| formula | space group | system | method | remark | result | expt. |
|---|---|---|---|---|---|---|
| GaAlAs2 | Pmn21 | (100) surface, 8.1 Å film | PET-MAD-S 1.6 (machine-learned potential) | - | surface energy γ 0.8 J/m² | - |
| Hf2Sn2TeS3Se4 | P1 | - | PET-OMat-S (machine-learned potential) | - | ΔE_f -0.6 eV atom⁻¹ | - |
| In2GaAlSb4 | R3m | (11-20) surface, 9.1 Å film | revPBE | doubtful: it includes the strain energy of another functional's geometry | surface energy γ 0.3 J/m² | - |
| hexagonal MoP(112̄0) surface | - | slab thickness = 8.1 Å | PBE | - | surface energy γ 2.4 J/m² | - |
| rock-salt TaC | Fm3̄m | - | WC | - | density of states N(E) averaged over approximately E_F ± 0.4 eV 0.319 states/eV per atom | - |
| HfSiO₄ | P6₃mc | - | PBEsol | - | calculated energy band gap 4.9 eV | HfSiO4 (amorphous): band gap = 6.0 eV |
| ordered Mg₀.₅Zn₀.₅Se | R3m | - | LDA | doubtful: it includes the strain energy of another functional's geometry | ΔE_f -0.9 eV atom⁻¹ | - |
| Mg₃NH₃ | Pm3̄m | neutral H-site vacancy, supercell size: 56 atoms | PBEsol | - | mean outward relaxation of the nearest neighbours around the defect 0.028 angstrom; max. displacement of host atoms 0.028 angstrom | - |
| B1 SrS(1 1 0) surface | - | slab thickness = 8.5 Å | r2SCAN | - | E_vac − E_VBM 4.3 eV | - |
| TaNbSe₃ | P2₁/m | - | PBE | - | a-axis length 6.660 angstrom; cell parameter along the b axis 3.437 angstrom; c-axis lattice parameter 9.274 angstrom; mass density 8.242 g cm⁻³; mean nearest-neighbour distance 2.587 angstrom; lattice angle β of the conventional cell 104.2 deg | - |
| LaSH(1 0 0) surface | P4/nmm | slab thickness = 16.3 Å | r²SCAN+SOC | - | conduction band minimum below the vacuum level 3.0 eV | - |
| tetragonal BaO₂(0 0 1) surface | - | slab thickness = 10.1 Å | optB86b-vdW | doubtful: it includes the strain energy of another functional's geometry | surface energy γ 0.5 J/m² | - |
| Fe₂Co₂PtNi | P4mm | neutral Ni-site vacancy, supercell size: 24 atoms | vdW-DF-C09 | - | density of states N(E) averaged over approximately E_F ± 0.4 eV 0.885 states/eV per atom; spin polarisation in the vicinity of the Fermi level -52.37 %; total spin moment per cell 39.5 Bohr magnetons; highest spin moment of any atom 2.884 Bohr magnetons | - |
| AlGaZnO₄ | Imma | - | r2SCAN | - | a-axis length 5.760 angstrom; cell parameter along the b axis 5.835 angstrom; c-axis lattice parameter 8.220 angstrom; mass density 5.436 g cm⁻³; mean nearest-neighbour distance 1.932 angstrom; mean separation ⟨d⟩ between zinc and its 4 closest neighbors 1.961 angstrom | - |
| ordered Hf₀.₅Ti₀.₅S₃ | - | freestanding sheet | PET-OMat-S (machine-learned potential) | - | highest Gamma-point phonon wavenumber of the calculated cell 547.8 cm^-1; alloy formation energy referenced to the corresponding HfS₃ and TiS₃ sheets 12.05 meV/atom | - |
| Zn₄SSe₂Te(112̄0) surface | P3m1 | slab thickness = 6.0 Å | LDA | - | E_vac − E_VBM 5.9 eV | - |
| Ru₂Ni₂SiGe(112̄0) surface | P3m1 | slab thickness = 8.2 Å | PBE | - | calculated energy band gap 0.0 eV | - |
| ZrSnS₂Se₂ | Pm | freestanding sheet, 2L | HSE06 | doubtful: so small a gap may close between the k-points | calculated energy band gap 0.1 eV | - |
| AlInO₃(101̄0) surface | P6₃/mmc | slab thickness = 5.6 Å | optB88-vdW | - | conduction band minimum below the vacuum level 4.8 eV | - |
| GaAlSbBi | R3m | - | MACE-MPA-0 (machine-learned potential) | - | shear modulus (VRH average) 21.90 GPa; E_Hill 57.29 GPa; elastic tensor component C11 83.43 GPa; elastic tensor component C12 34.10 GPa; elastic tensor component C13 31.24 GPa; elastic tensor component C33 87.72 GPa | - |
| NbSSe | - | sheet | r2SCAN | - | calculated energy band gap 0.0 eV | - |
| In₅GaAs₄N₂ | P1 | - | MACE-MPA-0 (machine-learned potential) | - | ΔE_f -0.1 eV atom⁻¹ | - |
| KLiAu2S2 | Amm2 | (010) surface, 5.9 Å film | PBEsol | doubtful: it includes the strain energy of another functional's geometry | surface energy γ 0.1 J/m² | - |
| Sb2Te3 | R-3m | sheet, 1 layer | PBE+D3(BJ) | - | energy of cleavage 0.5 J/m² | - |
| wurtzite CdTe(101̄0) surface | - | slab thickness = 15.7 Å | LDA | - | calculated energy band gap 1.1 eV | CdTe (wurtzite, P63mc): band gap = 1.53 eV (nanostructure, micro-photoluminescence) |
| Ga₃PAsSb(112̄0) surface | P3m1 | slab thickness = 6.1 Å | PBEsol | - | conduction band minimum below the vacuum level 4.8 eV | - |
| BaFeO3 | Pm-3m | - | r2SCAN | - | elastic tensor component C44 123.8 GPa; highest spin moment of any atom 3.293 Bohr magnetons; ν (Hill average) 0.245; speed of sound (longitudinal, polycrystalline) 6.676 km s⁻¹; transverse wave speed c_T in a polycrystalline solid 3.881 km s⁻¹; θ_D^el 556.5 K | - |
| RbKNb2O6 | Amm2 | N substituting for O (site 4 of 4), 16.7% N | PBEsol | doubtful: the moment doesn't fit the electron count, so bands are partly filled on this k-mesh | total spin moment per cell 0.750 Bohr magnetons; highest spin moment of any atom 0.433 Bohr magnetons | - |
| 1T-Nb₂CS₂ | - | freestanding sheet, 1L nanosheet | LDA | - | density of states N(E) averaged over approximately E_F ± 0.2 eV 0.260 states/eV per atom | - |
| TaNb2WRu2 | P4mm | Hf substituting for Ta, 1 in 4 | PET-OMAD-S (machine-learned potential) | - | energy of substitution -0.2 eV | - |
| Mg5In | P-62m | (10-10) surface, 4.8 Å film | PBEsol | - | mean nearest-neighbour distance 3.103 angstrom; slab thickness between the outermost nuclei 3.195 angstrom; shortest nearest-neighbor distance 3.076 angstrom | - |
| RuCuAl₄(1 0 0) surface | I422 | slab thickness = 11.9 Å | optB88-vdW | - | work function 4.4 eV | - |